{"formula": "LaZrTaO6 (lanthanum zirconium tantalum oxide)", "sg": "P321", "xc": "PBEsol", "ρ_calc [g/cm3]": 6.83}
{"formula": "ZrNbSi (zirconium niobium silicide)", "sg": "Pnma", "xc": "r²SCAN, from the optical spectrum", "conduction-electron plasma energy [eV]": 3.01}
{"formula": "SrTa2S4 (strontium tantalum sulfide)", "sg": "Imm2", "xc": "r2SCAN", "ρ_calc [g/cm3]": 6.57}
{"formula": "bromine mononitrate", "sg": "P2_1", "xc": "HSE06", "calculated direct band gap [eV]": 3.96}
{"formula": "PrNiO3 (praseodymium nickel oxide)", "sg": "R-3c", "xc": "r2SCAN", "cell volume per atom [A^3/atom]": 11.1, "measured": "PrNiO3 (Pnma): volume = 11.09 Å³/atom (diffraction)"}
{"formula": "Ba-Cd-In compound BaCd3In2", "sg": "P6/mmm", "xc": "PBE", "magnetic moment [μ_B/atom]": 0.00}
{"formula": "Cu2BeSiS4", "sg": "I-42m", "xc": "r²SCAN, Reuss's bound at 300 K", "Reuss bulk modulus KR at 300 K (r2SCAN) [GPa]": 89.7}
{"formula": "Nb-V compound NbV2", "sg": "Fd-3m", "xc": "PBE", "formation energy per atom [eV/atom]": -0.04}
{"formula": "Th3Si3PH2", "sg": "P-62m", "xc": "r2SCAN", "magnetic moment [μ_B/atom]": 0.00}
{"formula": "Tl2MnReCl6", "sg": "I4/m", "xc": "r²SCAN+rVV10", "remark": "the magnetic order is undecided", "magnetic moment [μ_B/atom]": 0.60}
{"formula": "BaNiCuP2 (barium nickel copper phosphide)", "sg": "I-4m2", "case": "wavelength: 633, thickness: 10", "xc": "PBEsol", "lowest plasma energy Ep over electric-field directions [eV]": 3.32, "ωp,mid/ωp,max (principal values)": 1, "R(633 nm) [%]": 36, "−ε1/ε2 at 633 nm": 0.00, "lightness L*": 64, "a*": 3}
{"formula": "lead bromide chloride", "sg": "P2_1/m", "xc": "r2SCAN", "formation energy per atom [eV/atom]": -1.23}
{"formula": "boron trisulfide", "sg": "P1", "xc": "the Wannier-Mott model (on r²SCAN's masses and permittivity)", "Wannier-Mott exciton binding energy [eV]": 0.491, "Wannier exciton Bohr radius aX [Å]": 3.7}
{"formula": "NaCaCo2O4", "sg": "P2/m", "xc": "r2SCAN", "formation energy per atom [eV/atom]": -1.79}
{"formula": "sodium azide", "sg": "R-3m", "xc": "HSE06", "calculated direct band gap [eV]": 5.92, "ρ_calc [g/cm3]": 1.81, "energy relative to competing phases [meV/atom]": -4, "measured": "density = 1.846 g/cm³ (F5_1, trigonal)"}
{"formula": "V-Rh-Ga compound V6RhGa", "sg": "Pm-3", "xc": "r2SCAN", "charge-current spin polarization Pj (majority spin positive) [%]": 0.0}
{"formula": "LuNiB4 (lutetium nickel boride)", "sg": "Cmmm", "xc": "r2SCAN", "ρ_calc [g/cm3]": 8.34, "energy relative to competing phases [meV/atom]": 5, "E_coh per atom [eV/atom]": 6.22, "electronic DOS g(EF) [per eV per atom]": 0.32}
{"formula": "RbSnCl3", "sg": "Pna21", "xc": "r²SCAN+rVV10", "magnetic moment [μ_B/atom]": 0.00}
{"formula": "ZnICl", "sg": "Pna2_1", "xc": "r2SCAN", "ρ_calc [g/cm3]": 3.74, "energy relative to competing phases [meV/atom]": 21, "E_coh per atom [eV/atom]": 2.37}
{"formula": "CsNa2PS4", "sg": "Pmn21", "xc": "r²SCAN+rVV10", "formation energy per atom [eV/atom]": -1.08}
{"formula": "BiClF2", "sg": "R3m", "xc": "optB86b-vdW", "formation energy per atom [eV/atom]": -2.04}
{"formula": "Sr2YSbO6", "sg": "R-3", "xc": "r2SCAN", "ε∞": 3.70, "lowest zone-centre optical mode frequency [cm^-1]": 38, "highest optical phonon frequency for q → 0 including the nonanalytic term [cm^-1]": 757, "average frequency of the IR-active modes [cm^-1]": 108}
{"formula": "LiUO2(BO3)", "sg": "P-1", "xc": "r²SCAN+rVV10", "ρ_calc [g/cm3]": 5.39, "energy relative to competing phases [meV/atom]": 44, "E_coh per atom [eV/atom]": 6.41}
{"formula": "tetragonal zircon bismuth vanadium tetraoxide", "sg": "I4_1/amd", "xc": "r2SCAN", "ε∞": 5.34, "lowest zone-centre optical mode frequency [cm^-1]": 65, "highest optical phonon frequency for q → 0 including the nonanalytic term [cm^-1]": 928}
{"formula": "CsSnSb (cesium tin antimonide)", "sg": "P6_3mc", "xc": "r²SCAN+rVV10", "cell volume per atom [A^3/atom]": 40.7}
{"formula": "RbSnSiH", "sg": "P3m1", "xc": "HSE06", "formation energy per atom [eV/atom]": -0.12}
{"formula": "Li3NbO4", "sg": "Pmn21", "xc": "HSE06", "calculated direct band gap [eV]": 7.09}
{"formula": "Ra2AcTaO6 (radium actinium tantalum oxide)", "sg": "C2/m", "xc": "r2SCAN", "ρ_calc [g/cm3]": 9.15, "energy relative to competing phases [meV/atom]": -17, "E_coh per atom [eV/atom]": 6.42}
{"formula": "Ba2Rh3PdH (barium rhodium palladium hydride)", "sg": "R3m", "xc": "r2SCAN", "ρ_calc [g/cm3]": 8.92, "E_coh per atom [eV/atom]": 4.16, "electronic DOS g(EF) [per eV per atom]": 0.51}
{"formula": "Mg-Pd-Sn compound MgPd2Sn", "sg": "P6_3/mmc", "xc": "r2SCAN", "ρ_calc [g/cm3]": 8.12, "energy relative to competing phases [meV/atom]": 83, "E_coh per atom [eV/atom]": 3.88, "electronic DOS g(EF) [per eV per atom]": 0.41}
{"formula": "LiBeP (lithium beryllium phosphide)", "sg": "P4/nmm", "xc": "r²SCAN+rVV10", "magnetic moment [μ_B/atom]": 0.00}
{"formula": "orthorhombic ZnSnN2", "sg": "Pna21", "xc": "r²SCAN+rVV10", "magnetic moment [μ_B/atom]": 0.00}